Within optB88-vdW, zinc blende GaSb [F-43m] is found to have a Vickers hardness (empirical model) of 4.191 GPa, a polycrystalline longitudinal elastic wave velocity vl of 3.933 km s⁻¹, a polycrystalline transverse sound velocity of 2.282 km s⁻¹ and a Debye characteristic temperature from elastic data of 243.1 K. Experimentally, it has a microindentation hardness of 469 kgf/mm² (zinc blende, 20 g load, PMT-3 microhardness tester), a longitudinal speed of sound of 4.26 km/s (298 K), a transverse speed of sound of 2.52 km/s and a Debye temperature of 265 K.
Within GFN1-xTB (tight binding), diamond-cubic Ge [Fd-3m] is found to have a Vickers hardness (empirical model) of 5.023 GPa, a polycrystalline longitudinal elastic wave velocity vl of 4.796 km s⁻¹, a polycrystalline transverse sound velocity of 2.593 km s⁻¹ and a Debye characteristic temperature from elastic data of 297.2 K. Experimentally, it has a Knoop hardness of 7.65 GPa, a longitudinal speed of sound of 5400 m/s (low frequency), a transverse speed of sound of 3.1 km/s (293 K) and a Debye temperature of 366 K (cubic, 300 K).
zinc blende InSb was studied in PET-OMat-S+D3(BJ) (machine-learned potential), where its Vickers hardness (empirical model) equals 1.862 GPa, its polycrystalline longitudinal elastic wave velocity vl equals 3.149 km s⁻¹, its polycrystalline transverse sound velocity equals 1.486 km s⁻¹ and its Debye characteristic temperature from elastic data equals 152.0 K. In experiments on it, the Knoop hardness is 2.19 GPa (zincblende, 300 K), the longitudinal speed of sound is 3.59 km/s (293 K), the transverse speed of sound is 1.91 km/s (293 K) and the Debye temperature is 202 K.